Computed values

Formula & Symmetry & System & Method & Remark & Result & measured \\
\hline
Ba2ZnTeO6 & Fm-3m & -2% biaxial strain in the (001) plane & PET-OMAD-S (machine-learned potential) & - & strain-induced change in total energy 6.668 meV atom⁻¹; average in-plane stress (σxx + σyy)/2 (tensile > 0) -4.112 GPa & - \\
ordered In₀.₇₅Ga₀.₂₅N & P6₃mc, no. 186 & - & vdW-DF-cx & doubtful: it includes the strain energy of another functional's geometry & relative total energy (Pm phase taken as zero) -16.51 meV atom⁻¹ & - \\
Ta2NbCN2 & Pm & +3% biaxial strain in the (100) plane & LDA & - & D(E) averaged from about 0.2 eV below to about 0.2 eV above EF 0.254 states/eV per atom & - \\
Sc2InN3 & I4/mmm & -0.75% uniaxial strain along [001] & SevenNet-0 (machine-learned potential) & - & min. optical phonon freq. at Γ (imag. as negative) 139.8 cm^-1 & - \\
Mg₄Zn₃O₇ & R3̄m, no. 166 & +2.4% biaxial strain in the (0001) plane, other dimensions held & r2SCAN & - & computed direct band gap 2.479 eV & - \\
Fe₃CoPt₃Ni₅ & Pmmm, no. 47 & - & PBE & - & D(E) averaged from about 0.4 eV below to about 0.4 eV above EF 0.888 states/eV per atom; spin polarization ratio near the Fermi energy -50.91 %; highest spin magnetic moment among all atomic sites 2.970 μ_B & - \\
Li2NbBiO6 & R3 & R3 order with 40% unlike pairs & PBEsol & - & energy relative to the R3 ordering with 70% unlike pairs 75.89 meV atom⁻¹ & - \\
ordered Hf₀.₂₅Zr₀.₇₅O₂ & Amm2, no. 38 & - & LAK & - & electron band mass 0.91 m_0 & - \\
AuInSe₂ & P3m1, no. 156 & - & PBEsol & doubtful & lattice parameter c 6.877 Å & - \\
ordered Sn₀.₁₂₅Si₀.₈₇₅ & Amm2, no. 38 & - & LDA & doubtful: the gap is so narrow that the bands may be crossed or inverted & computed direct band gap 0.259 eV & - \\
Ni₂Pt₂GeSi₃ & Pm, no. 6 & +1.6% uniaxial strain along [010], other dimensions held & PBE & doubtful: the k-mesh, or the interpolation on it, may be too coarse & D(E) averaged from about 0.2 eV below to about 0.2 eV above EF 0.305 states/eV per atom & - \\
Na₂LiF₃ & P3̄m1, no. 164 & - & PET-OMAD-S (machine-learned potential) & - & atomic volume 11.0 Å³/atom & - \\
Hf₃W₃Al₂C₄ & P3̄m1, no. 164 & - & PET-OMat-S (machine-learned potential) & - & shear modulus (VRH average) 118.5 GPa; aggregate Young's modulus Y (VRH) 296.2 GPa; elastic stiffness coefficient c11 337.1 GPa; elastic stiffness coefficient c12 109.2 GPa; elastic stiffness coefficient c13 139.7 GPa; elastic stiffness coefficient c33 325.1 GPa & - \\
GeIn₂S₂Te₂ & I4̄m2, no. 119 & - & r2SCAN & - & volumetric mass density 5.538 g/cm3; average nearest-neighbor distance 2.769 Å; cell parameter a 5.672 Å; lattice parameter c 11.59 Å; average nearest-neighbor distance at the 6-coordinate In site 2.820 Å & - \\
ordered Hf₀.₅Ti₀.₅O₂ & I4̄m2, no. 119 & - & PBE & without LO-TO splitting & highest phonon wavenumber at q = 0 (without LO–TO splitting) 660 cm^-1 & - \\
LiGd₂ZnIn₂ & P6̄m2, no. 187 & - & PBE & - & cell parameter a 4.798 Å; lattice parameter c 7.216 Å; volumetric mass density 7.116 g/cm3; average nearest-neighbor distance 2.948 Å & - \\
K₂Hf₂O₅ & Pnna, no. 52 & -2.25% biaxial strain in the (001) plane & PET-MAD-S 1.6 (machine-learned potential) & - & strain-induced change in total energy 10.73 meV atom⁻¹; average in-plane stress (σxx + σyy)/2 (tensile > 0) -5.143 GPa & - \\
GeSi₄C₄Sn & R3m, no. 160 & - & SevenNet-0 (machine-learned potential) & - & B0 147 GPa & - \\
Nb3Au & Pm-3n & +4.5% uniaxial strain along [110], other dimensions held & PBEsol & - & D(E) averaged from about 0.2 eV below to about 0.2 eV above EF 1.459 states/eV per atom; strain-induced change in total energy 27.07 meV atom⁻¹; σ_uniaxial (tensile > 0) 11.33 GPa & - \\
Cs₃ZnBr₅ & I4/mcm, no. 140 & - & PBEsol & - & atomic volume 37.9 Å³/atom & - \\
ordered GeS₀.₅Te₀.₅ & Cm, no. 8 & -2% biaxial strain in the (100) plane & PBE & - & hole effective mass (harmonic mean over directions) 0.362 m_0; strain-induced change in total energy 5.380 meV atom⁻¹; average in-plane stress (σxx + σyy)/2 (tensile > 0) -1.699 GPa & - \\
face-centered cubic Ru & - & - & AM05 & - & D(E) averaged from about 0.2 eV below to about 0.2 eV above EF 1.031 states/eV per atom; average Fermi velocity 7.014 10⁵ m/s & - \\
CdAl₂SnO₆ & P6̄m2, no. 187 & - & MACE-MPA-0 (machine-learned potential) & - & atomic volume 12.8 Å³/atom & - \\
In3Al3Sb3PAs2 & Cm & at 1 GPa & PBE0 & - & computed electronic band gap 1.43 eV & - \\
Sn₂SrCaNb₄O₁₂ & I4/mmm, no. 139 & - & MACE-MPA-0 (machine-learned potential) & - & ΔHf -2.43 eV atom⁻¹ & - \\
Cd2SSe & P3m1 & on the lattice of Hg2SSe & PBEsol & - & elastic stiffness coefficient c33 82.34 GPa; elastic stiffness coefficient c44 14.34 GPa; νH 0.347; longitudinal sound velocity vl (polycrystalline) 3.738 km s⁻¹; transverse sound velocity vt of the polycrystalline aggregate 1.809 km s⁻¹; Debye temperature from elastic constants 201.2 K & - \\
wurtzite CdS & P6₃mc, no. 186 & - & r2SCAN & - & atomic volume 25.4 Å³/atom & volume 25.12 Å³/atom (diffraction) \\
IrPtSi₂ & Pmn2₁, no. 31 & on the lattice of IrNiSi2 & PBEsol & - & total DOS at the Fermi energy 0.124 states/eV per atom & - \\
ordered Hf₀.₈Zr₀.₂N & I4/mmm, no. 139 & -2% biaxial strain in the (001) plane & LDA & - & computed electronic band gap 0.00 eV & - \\
B₃Ta₃N₈ & P6̄, no. 174 & - & PET-OMAD-S (machine-learned potential) & - & min. optical phonon freq. at Γ (imag. as negative) -361.2 cm^-1 & - \\
MnS & Fm3̄m, no. 225 & - & PBEsol & not the ground state & D(E) averaged from about 0.2 eV below to about 0.2 eV above EF 0.621 states/eV per atom; average Fermi velocity 5.741 10⁵ m/s; spin polarization ratio near the Fermi energy -20.70 %; highest spin magnetic moment among all atomic sites 3.830 μ_B & ordered moment 4.54 μB (for Mn, at 4.2 K, by neutron diffraction) \\
ordered W₀.₅Mo₀.₅Se₂ & - & nanosheet & r2SCAN & - & valence band maximum below the vacuum level 5.43 eV & - \\